Crystal & Symmetry & Case & measured & Functional & Theoretical energy band gap [eV] \\
\hline
BaGe4O9 (barium tetragermanate) & P321, No. 150 & - & - & an optimally tuned hybrid with spin-orbit coupling & 6.4 \\
Na3Sr2SbO6 & C2/m & start: r²SCAN & - & GW (G0W0 from r²SCAN) & 4.9 \\
Y15CoO32 & Cm, No. 8 & - & - & PBE0 & 3.6 \\
Sb4Te3Se3 & Cm, No. 8 & start: HSE06 & Sb2Se1.5Te1.5 (alloy): optical gap 0.09 eV (optical properties) & GW (G0W0 from HSE06) & 0.4 \\
In2Se5 & C2/m, No. 12 & - & - & DD-r²SCANH with spin-orbit coupling & 1.6 \\
Al32Sb16P15N & I-4, No. 82 & - & - & DD-RSH-CAM with spin-orbit coupling & 1.6 \\
CdBeSi2P4 & I-4, No. 82 & - & - & HSE & 2.1 \\
chalcopyrite AgAlS2 & I-42d & - & band gap 3.13 eV (chalcopyrite) & DD-r²SCANH with spin-orbit coupling & 3.8 \\
Bi3LaSe6 & P21/m, No. 11 & - & - & r²SCAN+rVV10 & 1.2 \\
SnTa3 & Fm-3m, No. 225 & - & SnTa3 (A15, Pm-3n): band gap 0 eV (a metal, no gap) & r²SCAN & 0.0 \\
ZnCdGe2P4 & I-4, No. 82 & - & - & HSE & 1.8 \\
10H-zinc sulphide & P63mc, No. 186 & - & ZnS (phase not stated): band gap 3.68 eV (300 K, direct) & DD-RSH-CAM with spin-orbit coupling & 4.1 \\
CaZn2Se3 & Cc & - & - & r²SCAN+rVV10 & 2.2 \\
Sr9Ge5 & P63/m, No. 176 & - & - & HSE & 0.3 \\
Zn2CdSe3 & Cc, No. 9 & - & - & HSE06+D3 & 2.1 \\
SnH4 (stannane) & C2/c, No. 15 & - & - & HSE & 6.0 \\
VSi15C8N32 & P1, No. 1 & - & - & HSE & 2.7 \\
Be8ZrSi7As4P12 & P1, No. 1 & - & - & HSE & 1.7 \\
Sc3BiS6 & Pnma, No. 62 & - & - & HSE & 2.2 \\
Bi6YLa17O36 & P1, No. 1 & - & - & r²SCANh & 3.7 \\
Ga2MoO6 & Pbcn & - & - & HSE & 3.1 \\
BiAg3Te3 & R-3, No. 148 & - & - & HSE & 1.3 \\
Zn4Se3S & R3m, No. 160 & - & - & DD-RSH-CAM with spin-orbit coupling & 3.0 \\
Ca5Sb2Te2 & C2/m, No. 12 & - & - & HSE & 1.1 \\
FeSc6Sb2 & P-62m, No. 189 & - & - & GGA-PBEsol & 0.0 \\
LaY15Mo16O48 & Cm & - & - & r²SCAN+U & 3.1 \\
Ir7GaMg8F48 & R-3, No. 148 & - & - & HSE & 0.0 \\
Zn2CdO3 & Cc, No. 9 & - & - & DD-r²SCANH with spin-orbit coupling & 2.0 \\
CdNaSbS3 & C2/c, No. 15 & - & - & HSE & 2.2 \\
ScNbNi6 & P63/mmc & - & - & MS2 & 0.0 \\
TaSbO4 & Pna21 & no spin & TaSbO4 (Pna21): band gap 3.7 eV (powder, diffuse reflectance) & HSE & 4.2 \\
V3Ra2O9 & Cc, No. 9 & - & - & r²SCAN+U & 1.7 \\